How well do first-principles methods describe Hf2AlC MAX phase (P63/mmc)?

Lattice constant c: experiment: 14.363 Å; 14.36 Å | calculated: r2SCAN 14.34 Å
Lattice constant a: experiment: 3.276 Å; 3.28 Å | calculated: r2SCAN 3.264 Å
Density: experiment: 9.94 g/cm³ (theoretical density from lattice parameters) | calculated: LDA 10.34 g/cm³; r2SCAN+rVV10 10 g/cm³; PBEsol 10.1 g/cm³; r2SCAN 9.94 g/cm³